[HISS] intermetallic Ru₂CoAl₃ (space group P4/nmm), (1 0 0) facet, 6.2 Å slab: calculated band gap = 0.0 eV
[LDA] intermetallic Cs₂NiBi₂ (space group Cmcm): calculated band gap = 0.0 eV
[HSE06] LiNbO3-type LiUO₃, (112̄0) facet, 5.4 Å slab: calculated band gap = 3.3 eV
[HSE06] SrZnO₂ (strontium zinc oxide) (space group R3̄m): calculated band gap = 3.8 eV; vs measured: SrZnO2 (Pnma): band gap 3.95 eV (nanostructure, optical absorption edge)
[HSE06] fergusonite LaNbO4 (space group C2/c), (110) surface, 9.8 Å film: calculated band gap = 5.3 eV; vs measured: LaNbO4 (C2/c): optical gap 4.35 eV (from a fit that allows for excitons, at an unstated temperature, by diffuse reflectance, on a powder)
[PBEsol+DMFT] intermetallic MnPt₂Zn₈ (space group Immm), (0 1 0) facet, 3.5 Å slab (remark: not the ground state): calculated band gap = 0.0 eV
[HSE06] intermetallic InBi (space group P6̄m2): calculated band gap = 0.0 eV
[evGW0@r²SCAN] Li₉BiSb₂ (lithium bismuth antimonide) (space group Immm), (0 0 1) facet, 6.9 Å slab: calculated band gap = 1.7 eV
[r2SCAN] Cs3TaS2Se2 (space group Fmm2): calculated band gap = 2.9 eV
[HSE06] BaGa₂Ge₂ (barium gallium germanide) (space group I4/mmm), (1 0 0) facet, 8.9 Å slab: calculated band gap = 0.0 eV
[SG4] intermetallic Hf₂Ti₂MoIr₃ (space group F222): calculated band gap = 0.0 eV
[PBEsol] Zr2HfPdSi4 (space group Pm): calculated band gap = 0.0 eV
[r²SCAN+SOC] TiTa2NbC4 (space group P4/mmm): calculated band gap = 0.0 eV
[BEEF-vdW] MgCd₂S₃ (magnesium cadmium sulfide) (space group Immm), (0 1 0) facet, 10.7 Å slab: calculated band gap = 1.0 eV
[OFR2] intermetallic CaZnGa₃ (space group I4mm), (1 0 0) facet, 8.3 Å slab: calculated band gap = 0.0 eV
[HSE06] AgHgSI (space group Pmma): calculated band gap = 2.3 eV
[LDA] CaTiIr₂Ge (calcium titanium iridium germanide) (space group I4̄m2), (1 0 0) facet, 4.0 Å slab: calculated band gap = 0.0 eV
[HSE06] UB₁₂ (uranium boride) (space group Fm3̄m), (0 0 1) facet, 3.7 Å slab: calculated band gap = 0.0 eV; vs measured: bulk UB12 (cubic UB12 type, Fm-3m): band gap 0 eV (a metal, no gap)
[r2SCAN] Zr₂Ti₃Si₄ (zirconium titanium silicide) (space group P2₁/c), (0 1 0) facet, 13.5 Å slab: calculated band gap = 0.0 eV
[HSE03] Mg1 Pb2 S2 Se1 (space group P3m1): calculated band gap = 0.8 eV
[HSE06] Al1 H1 Si1 Sr1 (space group P3m1), (112̄0) facet, 4.2 Å slab: calculated band gap = 1.0 eV; vs measured: bulk Al1 H1 Si1 Sr1 (P3m1): optical gap 0.63 eV (at an unstated temperature, by optical absorption)
[PBEsol] LuVO₃ perovskite: calculated band gap = 0.0 eV
[HISS] intermetallic Cu₂Al (space group P3̄m1), (101̄0) facet, 10.7 Å slab: calculated band gap = 0.0 eV
[HSE06] Cl1 Cr1 S1 (space group Pmmn) (remark: doubtful: the step to a band edge, which was taken from another method's bands, may not hold here): calculated band gap = 1.7 eV
[PBEsol] CoNi2Al2 (space group R-3m), (0001) surface, 9.7 Å film: calculated band gap = 0.0 eV
[HSE06] Cr1 Ge2 Li1 O6 (space group C2/c), (0 0 1) facet, 10.2 Å slab: calculated band gap = 2.8 eV
[TM] intermetallic Ca₃Pt₄Ga₂ (space group C2/m): calculated band gap = 0.0 eV
[HSE06] KTaO₃ (potassium tantalum oxide) (space group P4mm): calculated band gap = 3.6 eV; vs measured: KTaO3 (Pm-3m): band gap 3.55 eV (295 K, spectroscopic ellipsometry)
[PBEsol] Sr₂CeO₄ (strontium cerium oxide) (space group Pbam), (0 1 0) facet, 10.3 Å slab: calculated band gap = 2.3 eV
[HSEsol] intermetallic Ti₅In₄Al (space group P4/mmm), (1 0 1) facet, 8.7 Å slab: calculated band gap = 0.0 eV
[HSE06] intermetallic Ti₃Ag (space group P4/nmm), (1 0 0) facet, 4.3 Å slab: calculated band gap = 0.0 eV
[HSE03] CdHgTe2 (space group P3m1), (11-20) surface, 6.9 Å film: calculated band gap = 1.9 eV